According to DFT-HSE06, tetragonal Ru2VZn (space group P4/mmm, No. 123) has a lowest optical-branch frequency at the BZ center (negative for an imaginary mode) of 98.12 1/cm.

Experimentally, unstrained BN (F-43m) has a volume of 5.91 Å³/atom (diffraction). According to DFT-r2SCAN, zinc-blende BN (ε_biax = +2.4% in the (110) plane) has a volume of 6 Å^3/atom.